When TiFeBa3N4 (P4/nmm, tetragonal) is calculated with r2SCAN (remark: the magnetic order is undecided), the maximum magnetic moment on an individual atom is 1.96 μ_B, the magnetisation μ_0M is 0.00 T, the absolute spin polarisation at the Fermi level is 0.00 % and the E(lowest non-FM order) − E(FM) is -1 meV per magnetic atom.
We ran r2SCAN on the (101) surface of BaMo3O10 (P21/c) and found that its surface energy γ is 0.35 J/m^2.
We ran r2SCAN+rVV10 on AlScP (P4/nmm, tetragonal) and found that its crystallographic density D_x is 3.21 g/cc, its energy relative to competing phases is 39 meV atom⁻¹, its cohesive energy E_c is 4.93 eV per atom and its Fermi-level density of states is 0.21 per eV per atom.
We ran r2SCAN+rVV10 on Ga4AgP3Se2 (R-3m, rhombohedral) and found that its magnetic moment is 0.00 μB/atom.
We ran r2SCAN+rVV10 on copper indium ditelluride (CuInTe2) (Pmc21, orthorhombic) and found that its formation energy from the elements is -0.32 eV per atom. Experimentally, CuInTe2 (I-42d) has a formation enthalpy of -107.1 kJ/mol.
When BiGeS4 (P21212) is calculated with r2SCAN+rVV10, the magnetic moment is 0.00 μB/atom.
We ran r2SCAN+U on Fe3ScO6 (Cm) and found that its G-modulus is 59 GPa and its Young's modulus is 156 GPa.
When Sn2CoO2F3 (P21/c, monoclinic) is calculated with r2SCAN+U+rVV10, the formation energy from the elements is -2.04 eV per atom.
When Co2LaAs3 (P-1, triclinic) is calculated with r2SCAN+rVV10, the mean atomic volume is 18.6 Å³ per atom.
When TaAl2CaS6 (P63/mcm, hexagonal) is calculated with r2SCAN, the magnetic moment is 0.10 μB/atom.
We ran DFT (r2SCAN) on alpha-bismuth iron oxide and found that its band gap of the r2SCAN starting point for G0W0 is 1.92 eV.
When PdLa2S5 (Pnma, orthorhombic) (treated as non-magnetic) is calculated with r2SCAN+rVV10, the formation energy from the elements is -1.58 eV per atom.
When Mo19O49 (P1, triclinic) is calculated with r2SCAN+U, the bulk modulus is 30 GPa.
When Ru2VB (P21/c, monoclinic) (treated as non-magnetic) is calculated with r2SCAN, the calculated band gap is 0.00 eV.
We ran r2SCAN on LiAgSn2F10·2H2O (P1, triclinic) and found that its mean atomic volume is 11.8 Å³ per atom.
We ran r2SCAN on GaCu3O6 (C2/m, monoclinic) and found that its crystallographic density D_x is 5.35 g/cc and its cohesive energy E_c is 3.97 eV per atom.
We ran r2SCAN+rVV10 on Ga3In4P3Se6 (F222, orthorhombic) and found that its bulk modulus is 50 GPa.
We ran r2SCAN on Sn3Mn5Zr2 (I4/mmm, tetragonal) and found that its crystallographic density D_x is 7.10 g/cc, its energy relative to competing phases is 11 meV atom⁻¹, its cohesive energy E_c is 4.00 eV per atom and its Fermi-level density of states is 0.44 per eV per atom.
When MnY3O6 (P1, triclinic) is calculated with r2SCAN+U, the formation energy from the elements is -3.38 eV per atom.
We ran r2SCAN on lanthanum monofluoride (LaF) (P4/nmm, tetragonal) and found that its magnetic moment is 0.00 μB/atom.
When Fe2BiLaO6 (Pmn21, orthorhombic) is calculated with HSE06, the calculated minimum vertical gap between the valence and conduction bands is 3.64 eV. Experimentally, Fe2BiLaO6 (orthorhombic perovskite, Pnma) has a band gap of 2.17 eV (ceramic, UV-Vis-NIR diffuse reflectance).
We ran r2SCAN on Fe5CrTi6N2 (P4mm, tetragonal) and found that its crystallographic density D_x is 6.19 g/cc, its energy relative to competing phases is 100 meV atom⁻¹, its cohesive energy E_c is 5.23 eV per atom and its Fermi-level density of states is 0.43 per eV per atom.
We ran r2SCAN+U on W2Cr2NaOF11 (C2, monoclinic) and found that its magnetic moment is 0.00 μB/atom.
When TcMnO3 (R-3, rhombohedral) is calculated with r2SCAN+U, the mean atomic volume is 11.3 Å³ per atom.